First-principles data

- GeP, sheet: HSE06 ionization energy 6.1 eV
- rutile TiO2 (P42/mnm), (100) surface, 11.6 Å film: HSE06 ionization energy 8.6 eV [expt.: TiO2 (P42/mnm): ionisation energy = 8.2 eV ((110) face)]
- GaAlO3 (R3c), (11-20) surface, 7.3 Å film: HSE06@PBE ionization energy 8.4 eV
- ordered Sb2Se1.5Te1.5 (Pm), two-dimensional crystal, 2 layers thick: PBE+D3(BJ) (remark: doubtful) ionization energy 4.7 eV
- Al2GaB3N3P3 (P31m), (10-10) surface, 9.6 Å film: PBE ionization energy 5.1 eV
- chalcopyrite GaAgS2 (I-42d), (110) face, 8.2 Å thick film: PBE0@PBE ionization energy 7.2 eV
- GeBiScTe4, two-dimensional crystal: LDA (remark: doubtful) ionization energy 5.9 eV
- GeSiO4 (C2221), (110) surface, 10.0 Å film: PBEsol ionization energy 8.1 eV
- In2O3 (Pbcn), (100) face, 16.0 Å thick film: PBE ionization energy 5.9 eV [expt.: In2O3 (Ia-3): ionisation energy = 8.15 eV]
- chalcopyrite SnBeAs2, (110) face, 11.9 Å thick film: RPBE ionization energy 4.7 eV
- stishovite (SiO2) (P42/mnm), (001) surface, 5.4 Å film: revPBE ionization energy 7.7 eV [expt.: SiO2 (amorphous): ionisation energy = 9.4 eV]
- TlSe-type InTlS2, (100) face, 11.6 Å thick film: PBEsol ionization energy 5.8 eV